{"formula": "ZnAl2Se4", "sg": "Fd-3m", "xc": "DFT-PBE", "enthalpy of formation [eV/atom]": -0.80}
{"formula": "HfPtNi₂Si₄", "sg": "Pm", "xc": "TPSS", "remark": "doubtful: it includes the strain energy of another functional's geometry", "enthalpy of formation [eV/atom]": -0.45}
{"formula": "MoSiC₂", "sg": "P4̄m2", "xc": "PET-OMat-S (machine-learned potential)", "enthalpy of formation [eV/atom]": 0.36}
{"formula": "PbTiO4", "sg": "Cmmm", "xc": "DFT (LDA)", "enthalpy of formation [eV/atom]": -2.27}
{"formula": "BiGaAsSb", "sg": "R3m", "xc": "DFT-PBE", "enthalpy of formation [eV/atom]": 0.08}
{"formula": "BaAl₂HfO₆", "sg": "Imm2", "xc": "MACE-MPA-0 (machine-learned potential)", "enthalpy of formation [eV/atom]": -3.07}
{"formula": "YMo₄N₅", "sg": "P4/mmm", "xc": "DFT (LDA)", "remark": "doubtful: it includes the strain energy of another functional's geometry", "enthalpy of formation [eV/atom]": -0.38}
{"formula": "In3SbTe6", "sg": "R3m", "xc": "r2SCAN+D4", "remark": "doubtful: it includes the strain energy of another functional's geometry", "enthalpy of formation [eV/atom]": -0.30}
{"formula": "ordered Hf₀.₅Zr₀.₅O₂", "sg": "Pc", "xc": "DFT-PBE", "enthalpy of formation [eV/atom]": -3.51}
{"formula": "Hf₂ZrTiO₈", "sg": "P4̄2m", "xc": "DFT-PBE", "remark": "doubtful: it includes the strain energy of another functional's geometry", "enthalpy of formation [eV/atom]": -3.28}
{"formula": "NiPtCu", "sg": "P3m1", "xc": "DFT-PBE", "enthalpy of formation [eV/atom]": -0.01}
{"formula": "CsPbBr2I", "sg": "Pmmm", "xc": "DFT-PBE", "enthalpy of formation [eV/atom]": -1.27}
{"formula": "Ge₁₁Si", "sg": "Cm", "xc": "PET-OMAD-S (machine-learned potential)", "enthalpy of formation [eV/atom]": 0.00}
{"formula": "SrSc2NbO6", "sg": "R32", "xc": "MACE-MPA-0 (machine-learned potential)", "enthalpy of formation [eV/atom]": -3.05}
{"formula": "Sr₂ZrSnO₆", "sg": "Pmm2", "xc": "WC", "remark": "doubtful: it includes the strain energy of another functional's geometry", "enthalpy of formation [eV/atom]": -2.86}
{"formula": "3R-molybdenum disulfide", "sg": "R3m", "xc": "DFT-r2SCAN", "remark": "doubtful: it includes the strain energy of another functional's geometry", "enthalpy of formation [eV/atom]": -0.99, "measured": "MoS2 (molybdenite, P63/mmc): formation enthalpy -271.8 kJ/mol, or -0.939 eV/atom (298.15 K)"}
{"formula": "AgSb₂AlSe₅", "sg": "P3m1", "xc": "rev-vdW-DF2", "enthalpy of formation [eV/atom]": -0.35}
{"formula": "MoZrC₂", "sg": "P3m1", "xc": "PET-OMAD-S (machine-learned potential)", "enthalpy of formation [eV/atom]": -0.03}
{"formula": "GeTaCSn", "sg": "R3m", "xc": "DFT (LDA)", "enthalpy of formation [eV/atom]": 0.38}
{"formula": "ZnGeO2", "sg": "Cmc21", "xc": "DFT-PBEsol", "enthalpy of formation [eV/atom]": -1.25}
{"formula": "ZrWAlC", "sg": "P3̄m1", "case": "ordered P3m1 structure with 17% unlike-atom pairs", "xc": "rSCAN", "remark": "doubtful: it includes the strain energy of another functional's geometry", "enthalpy of formation [eV/atom]": -0.42}
{"formula": "β-silicon nitride", "sg": "P6₃/m", "xc": "DFT-r2SCAN", "enthalpy of formation [eV/atom]": -1.28, "measured": "formation enthalpy -828 kJ/mol (powder, 298.15 K, fluorine combustion calorimetry)"}
{"formula": "Y₄Ni₃O₁₀", "sg": "I4/mmm", "xc": "PBE+U", "enthalpy of formation [eV/atom]": -2.60}
{"formula": "NaCaSb", "sg": "P4/nmm", "xc": "RPBE", "remark": "doubtful: it includes the strain energy of another functional's geometry", "enthalpy of formation [eV/atom]": -0.67}